* rock-salt strontium sulfide (Fm-3m): DFT (PBE) volume 28.0 Å³ per atom [observed: volume 27.14 Å³/atom (diffraction)]
* C15 BiAu2: PET-OMAD-S (machine-learned potential) (remark: without LO-TO splitting) top optical phonon 188 cm⁻¹
* ordered K0.25Li0.75F (Pm-3m): HSE06@PBE theoretical band gap 8.09 eV
* CuWMoAl (F-43m): DFT (PBE) density of states within about 0.2 eV of the Fermi level 0.536 states/eV per atom, mean Fermi velocity 5.273 10⁵ m/s
* tantalum phosphide (I41md): PET-OMAD-S (machine-learned potential) (remark: without LO-TO splitting) top optical phonon 395 cm⁻¹ [observed: highest zone-centre phonon 411 cm⁻¹ (single crystal, Raman at room temperature)]
* rock-salt LaS (Fm-3m): DFT (PBEsol) electron-phonon coupling constant λ 0.349, electrons' mean free path at 300 K 8.066 nm
* antifluorite rubidium selenide, (001)-plane biaxial strain: +1.2%: DFT (PBEsol) longitudinal speed of sound in a polycrystal 2.698 km/s, transverse speed of sound in a polycrystal 1.463 km/s, elastic Debye temperature 139.3 K
* TiSi3C4 (P-4m2), (001)-plane biaxial strain: -2%: PET-OMat-S (machine-learned potential) volume 10.9 Å³ per atom